Simulation summary

crystal, symmetry, system, theory, remark, average volume per atom [Å^3/atom], experimental value
Mg2C3, C2/m, -, HSE06, -, 11, -
CdO3Sn2, Pmn21, -, rev-vdW-DF2, -, 20, -
As3La3P2SbSc3, Cm, -, HSE06, -, 25, -
MoNb2S2Se4, P3m1, -, vdW-DF2, -, 24, -
Ga6N2P3Sb, Pm, -, r2SCAN, -, 18, -
Ni3Te4, R-3m, at a pressure of 15 GPa, r2SCAN, -, 18, -
GeSi5, P-3m1, -1% strain applied along the [0001] axis, CHGNet 0.3.0 (machine-learned potential), -, 21, -
N8Si3Sn3, C2, +0.5% strain applied along the [001] axis, HSE06, -, 12, -
Bi3RuMn2O9, C2/m, -, r2SCAN, -, 12, -
B6Co21Ga2, Fm-3m, at a pressure of 8 GPa, PBEsol, -, 9, -
C10H11NTe, P-1, -, rVV10, -, 10, "volume 11.24 Å³/atom (294 K, diffraction)"
AsLu2Sb, R-3m, -, SevenNet-l3i5 (machine-learned potential), -, 26, -
C6H14N4O4Te2, P-1, -, r2SCAN+D3(BJ), -, 12, -
InPS3, Immm, -, HSE06, -, 26, -
FeAu12In3, P4/mmm, -, MACE-MPA-0 (machine-learned potential), -, 18, -
YSc3Sb3Te, Amm2, -, PET-OMat-S (machine-learned potential), -, 27, -
Pt6TiY, P4/mmm, -, MACE-MPA-0 (machine-learned potential), -, 17, -
Ag2Al6CoRu, P3m1, (10-10) plane strained biaxially by -1.2%, r2SCAN+rVV10+SOC, -, 15, -
Ga4In3PtSr2, P-4m2, -, WC, -, 23, -
Al2Fe3, Fdd2, (010) plane strained biaxially by -0.8%, PBEsol, -, 12, -
wurtzite BP, P63mc, -, PET-OMat-S (machine-learned potential), -, 12, BP (F-43m): volume 11.68 Å³/atom (diffraction)
GeI2, P63mc, -, r2SCAN+rVV10, -, 36, GeI2 (P-6m2): volume 32.94 Å³/atom (diffraction)
In2Pu, Cmmm, (100) plane strained biaxially by +0.75%, r2SCAN, not the ground state; doubtful: it relaxed to a cell whose proportions differ from the given one's by over 8%, 26, -
MgBi2O4, C2/m, at 1.5 GPa, SevenNet-l3i5 (machine-learned potential), -, 14, -